compound	space group	case	theory	remark	result	lab value
HgAs$_{2}$	Pna2$_{1}$, #33	-	DFT-HSE06	-	CBM effective mass 0.14 m₀	-
AlIn$_{3}$As$_{2}$Sb$_{2}$	P3m1, #156	-	DFT-HSE06	-	formation energy from the elements -0.28 eV atom⁻¹	-
NiAl2S4	C2/m	-	optB86b-vdW	-	net magnetization 0.00 μB per atom	-
rock-salt ZnO	Fm-3m	-	PBEsol+D3(BJ)	-	mean atomic volume 9.5 Å^3/atom	ZnO (P63mc): volume = 11.90 Å³/atom (293 K, diffraction)
NiGeO$_{3}$	R3c, #161	in the unit cell of NiSnO$_{3}$	PET-OMat-S (machine-learned potential)	without LO-TO splitting	highest optical phonon frequency at Γ 578 cm-1	-
AgNiSr$_{2}$Si$_{6}$	Amm2, #38	-	rSCAN	-	density of states within about 0.4 eV of the Fermi energy 0.298 states/eV per atom	-
Tl$_{3}$CuP$_{2}$Te$_{2}$	P-4m2, #115	-	PET-MAD-S 1.6 (machine-learned potential)	-	formation energy from the elements -0.02 eV atom⁻¹	-
La$_{2}$MgGeO$_{6}$	R-3, #148	under 20 GPa	PET-OMAD-S (machine-learned potential)	-	mean atomic volume 10.7 Å^3/atom	-